Calculated properties

## Sn<sub>2</sub>ScY (space group Pm, monoclinic)
r²SCAN results
lattice constant a: 4.384 Å
lattice constant b: 4.220 Å
lattice constant c: 5.984 Å
density: 5.985 g/cm³
mean distance to the nearest neighbour: 3.014 Å
mean distance from Sc to its 9 nearest neighbours: 3.252 Å

## Zr<sub>3</sub>SeS<sub>2</sub> (space group R32, rhombohedral)
GFN1-xTB (tight binding) results
volume: 20.6 Å³/atom

## cesium hexachlorogermanate (Cs<sub>2</sub>GeCl<sub>6</sub>) (space group Fm-3m, cubic)
GGA-PBEsol results
mean electronic relative permittivity: 2.994
long-wavelength refractive index (mean over directions): 1.730
birefringence (extraordinary less ordinary index): 0.000
experiment: refractive index 1.68 (I1_1, at 589 nm)

## SrLiP (space group P-6m2, hexagonal), (11-20) biaxial strain, ε = +2.4%
sX-LDA results
calculated band gap: 0.92 eV

## dicalcium cuprate (Ca<sub>2</sub>CuO<sub>3</sub>) (space group Immm, orthorhombic)
PBEsol+SOC results
calculated band gap: 0.00 eV
experiment: band gap 1.7 eV (electron spectroscopy)

## CuAgYSi<sub>2</sub> (space group I-4m2, tetragonal)
MS2 results
volume: 16.8 Å³/atom

## Sc<sub>2</sub>RbCl<sub>7</sub> (space group Cmmm, orthorhombic), (001) biaxial strain, ε = +3%
GW (G0W0 from HSE06) results
calculated band gap: 5.49 eV

## MoNb<sub>2</sub>Ta<sub>4</sub> (space group Cmmm, orthorhombic)
HSE results
bulk modulus: 205 GPa

## TaTi<sub>3</sub>O<sub>7</sub> (space group C222<sub>1</sub>, orthorhombic)
r²SCAN results
remark: doubtful
formation energy: -2.96 eV/atom

## thortveitite-type indium disilicate, -2% [001] uniaxial strain
HSE results
lowest optical phonon at the zone centre (negative if imaginary): 109.0 cm⁻¹

## GaSc<sub>2</sub>N<sub>3</sub> (space group P-3m1, trigonal), (0001) biaxial strain, ε = -1%
HSE results
calculated band gap: 1.87 eV

## SnHgCs<sub>2</sub>Te<sub>4</sub> (space group I-42m, tetragonal)
DFT-LDA results
elastic constant C13: 11.12 GPa
elastic constant C33: 48.79 GPa
elastic constant C44: 7.75 GPa
Poisson's ratio (Hill average): 0.303
longitudinal speed of sound in a polycrystal: 2.328 km/s
transverse speed of sound in a polycrystal: 1.238 km/s